Calculated properties

We ran r2SCAN on a (0 0 1)-oriented surface of orthorhombic FePd₃Cu (Cmcm) (7.7-Å-thick slab) (remark: doubtful: it includes the strain energy of another functional's geometry) and found that its surface energy per unit area is 1.80 J m⁻².
When GeCu2O4 (I41/amd) is measured, the ordered moment is 0.89 μB (for Cu, 2 K, neutron powder diffraction). We ran r2SCAN+rVV10 on spinel GeCu2O4 (I41/amd) and found that its maximum spin magnetic moment on a single atom is 0.687 μ_B.
We ran BEEF-vdW on a niobium substitutional on titanium in rhombohedral CaTiSb₂ (R3̄m) (1/7 substitution) (remark: doubtful: it includes the strain energy of another functional's geometry) and found that its ΔE_sub is 1.02 eV.
We ran r2SCAN+SOC on monoclinic Ca₃Pt₄Si₂ (C2/m) and found that its near-Fermi-level density of states (DOS, window half-width ≈ 0.2 eV) is 0.477 states/eV per atom.
We ran LDA on Cd3Zn2SeTe4 (R3m) (remark: doubtful: the gap is so narrow that the bands may be inverted) and found that its electron effective mass is 0.04 m_e.
We ran r2SCAN on a neutral silver vacancy (next to 4 Ag and 8 Au) in monoclinic Au₇Ag₅ (C2/m) (periodic cell with 36 atoms) and found that its average nearest-neighbor outward relaxation at the defect site is -0.045 angstrom and its maximum host-atom displacement is 0.082 angstrom.
When a silicon substitutional on oxygen (3-fold site) in orthorhombic calcium zirconate (Pnma) (1/24 substitution) is calculated with r2SCAN, the ΔE_sub is 11.16 eV.
When the neutral carbon interstitial in tetragonal TiTaCu (P4/nmm) (24-atom supercell, referenced to the pure elements) is calculated with HSE06 (remark: doubtful: it includes the strain energy of another functional's geometry), the defect formation enthalpy ΔHf is -1.42 eV.